First-principles data

DFT-PBE gives CSi5 [I-4m2] (+0.75% [100]/[001] shear strain) a density of states within about 0.2 eV of the Fermi level of 0.057 states/eV per atom.
DFT (LDA) predicts that Ta2SnS6 [C2/m] has a density of states within about 0.2 eV of the Fermi level of 0.229 states/eV per atom.
DFT (LDA) gives SiTi [Cmmm] (+4.5% isotropic strain within the (001) plane) a density of states within about 0.2 eV of the Fermi level of 0.633 states/eV per atom, an energy relative to the unstrained cell of 31.88 meV/atom and a mean in-plane stress, positive in tension of 7.827 GPa.
RPBE predicts that LaMnFeGe2 [I-4m2] (+4.5% uniaxial strain along [110]) has a density of states within about 0.2 eV of the Fermi level of 1.116 states/eV per atom, a spin polarisation near the Fermi level of -13.58 % and a largest spin moment on one atom of 2.865 μB.
DFT-PBE gives CoPdSc [Imma] a density of states within about 0.2 eV of the Fermi level of 0.867 states/eV per atom, a spin polarisation near the Fermi level of -34.11 % and a largest spin moment on one atom of 1.215 μB.
DFT-r2SCAN gives RuCoSnAl [P4mm] (+2% biaxial strain in the (001) plane) a density of states within about 0.2 eV of the Fermi level of 0.289 states/eV per atom, a spin polarisation near the Fermi level of 9.96 % and a largest spin moment on one atom of 0.902 μB.
DFT-PBE predicts that MnNiAs2 [P-3m1] (-2.4% biaxial strain in the (0001) plane) (remark: not the ground state) has a density of states within about 0.2 eV of the Fermi level of 0.537 states/eV per atom, a mean Fermi velocity of 4.856 10⁵ m/s, a spin polarisation near the Fermi level of -24.13 %, a largest spin moment on one atom of 2.418 μB and a mean in-plane stress, positive in tension of -3.393 GPa.
PBE+SOC predicts that GeTa [I-4m2] (in the unit cell of GaGe) has a density of states within about 0.2 eV of the Fermi level of 0.703 states/eV per atom.
DFT-r2SCAN gives WN [P-62m] a density of states within about 0.2 eV of the Fermi level of 0.793 states/eV per atom.
vdW-DF gives PtSe4Ta [P2/m] (under an applied pressure of 3 GPa) a density of states within about 0.2 eV of the Fermi level of 0.590 states/eV per atom.
DFT-PBEsol gives MgSnS2 [P4/mmm] a density of states within about 0.2 eV of the Fermi level of 0.059 states/eV per atom.
DFT-PBEsol gives CaP2Ru2 [I4/mmm] a density of states within about 0.2 eV of the Fermi level of 0.287 states/eV per atom, a Drude plasma energy (mean over directions) of 4.225 eV, a Drude plasma energy (in the basal plane) of 3.884 eV, a Drude plasma energy (along c) of 4.835 eV, a resistivity times mean free path, ρλ (mean over directions) of 17.27 10⁻¹⁶ Ω m² and a resistivity times mean free path, ρλ (in the basal plane) of 20.29 10⁻¹⁶ Ω m².
rSCAN gives Cr3PtN [Pm-3m] a density of states within about 0.2 eV of the Fermi level of 0.873 states/eV per atom, a spin polarisation near the Fermi level of 59.28 % and a largest spin moment on one atom of 2.046 μB.
DFT-PBE predicts that Au4BiPb [F-43m] (+1.6% isotropic strain within the (001) plane) has a density of states within about 0.2 eV of the Fermi level of 0.356 states/eV per atom and a mean in-plane stress, positive in tension of 0.794 GPa.
When CoPt (P4/mmm) is measured, the ordered moment is 1.7 μB (for Co, on a powder). DFT-PBEsol gives CoPt [Pm-3m] a density of states within about 0.2 eV of the Fermi level of 1.710 states/eV per atom, a mean Fermi velocity of 2.375 10⁵ m/s, a spin polarisation near the Fermi level of -86.41 % and a largest spin moment on one atom of 1.979 μB.
WC predicts that Ni3PtSi4 [Pm] (+6.75% [100]/[010] shear strain) has a density of states within about 0.2 eV of the Fermi level of 0.309 states/eV per atom.
PW91 predicts that merenskyite (PdTe2) has a density of states within about 0.2 eV of the Fermi level of 0.495 states/eV per atom and a mean Fermi velocity of 6.411 10⁵ m/s.
DFT-PBE gives rock-salt NdS (+1.2% [001] uniaxial strain) a density of states within about 0.2 eV of the Fermi level of 1.849 states/eV per atom, a mean Fermi velocity of 1.284 10⁵ m/s, a spin polarisation near the Fermi level of 84.73 %, a largest spin moment on one atom of 3.370 μB, an energy relative to the unstrained cell of 1.844 meV/atom and a uniaxial stress, positive in tension of 1.831 GPa.
revPBE+D3(BJ) predicts that Cd2SeTe [R-3m] (+1.2% [0001] uniaxial strain) has a density of states within about 0.2 eV of the Fermi level of 0.285 states/eV per atom, a mean Fermi velocity of 4.782 10⁵ m/s, an energy relative to the unstrained cell of 0.625 meV/atom and a uniaxial stress, positive in tension of 0.717 GPa.
MS2 gives HfN4SiZr2 [Pmm2] a density of states within about 0.2 eV of the Fermi level of 0.213 states/eV per atom.
DFT-PBEsol predicts that Be2C2TaV [P-6m2] (in the unit cell of Be2TaVB2) has a density of states within about 0.2 eV of the Fermi level of 0.481 states/eV per atom.
TPSS gives BaSe3Ti [Pm] (in the unit cell of BaTiS3) (remark: doubtful) a density of states within about 0.2 eV of the Fermi level of 0.186 states/eV per atom.
DFT-PBE gives Al2TaTi [Pmmm] (in the unit cell of TiTaSi2) a density of states within about 0.2 eV of the Fermi level of 0.647 states/eV per atom.
DFT-PBEsol gives PTi [P63/mmc] (in the unit cell of TiAs) a density of states within about 0.2 eV of the Fermi level of 0.476 states/eV per atom.
DFT-PBEsol gives AsCo2P [Pmc21] a density of states within about 0.2 eV of the Fermi level of 0.556 states/eV per atom.
Measurements on BiFeO3 (R3c) find an ordered moment of 3.9 μB (for Fe, give or take 0.2, including the spin that spreads onto neighbouring oxygen, at 5 K, by inelastic neutron scattering, on a single crystal). DFT-PBEsol predicts that BiFeO3 [R3c] (spins ferromagnetic) has a density of states within about 0.2 eV of the Fermi level of 0.581 states/eV per atom and a largest spin moment on one atom of 2.823 μB.
DFT-PBEsol gives Fe5Ni3Pt2 [P4/mmm] (+0.5% isotropic strain within the (001) plane) a density of states within about 0.2 eV of the Fermi level of 0.748 states/eV per atom, a spin polarisation near the Fermi level of -50.24 %, a largest spin moment on one atom of 2.736 μB, an energy relative to the unstrained cell of 0.554 meV/atom and a mean in-plane stress, positive in tension of 1.481 GPa.
optB88-vdW predicts that N3TaW2 [R32] has a density of states within about 0.2 eV of the Fermi level of 0.469 states/eV per atom.
DFT-PBEsol predicts that MnNiPd2 [Pmm2] has a density of states within about 0.2 eV of the Fermi level of 1.221 states/eV per atom, a mean Fermi velocity of 2.265 10⁵ m/s, a spin polarisation near the Fermi level of 4.78 % and a largest spin moment on one atom of 3.509 μB.
DFT (LDA) gives Co2FeNi [P4/mmm] a density of states within about 0.2 eV of the Fermi level of 1.315 states/eV per atom, a mean Fermi velocity of 2.559 10⁵ m/s, a spin polarisation near the Fermi level of -42.82 % and a largest spin moment on one atom of 2.183 μB.
MS2 gives BiGaIn2P2 [P3m1] (-1.5% biaxial strain parallel to (0001), zero out-of-plane strain) a density of states within about 0.2 eV of the Fermi level of 0.027 states/eV per atom.
DFT-PBE gives BFe2Sb [P21] (+2.25% isotropic strain within the (001) plane) a density of states within about 0.2 eV of the Fermi level of 0.645 states/eV per atom, a spin polarisation near the Fermi level of -38.48 %, a largest spin moment on one atom of 2.323 μB, an energy relative to the unstrained cell of 7.810 meV/atom and a mean in-plane stress, positive in tension of 3.989 GPa.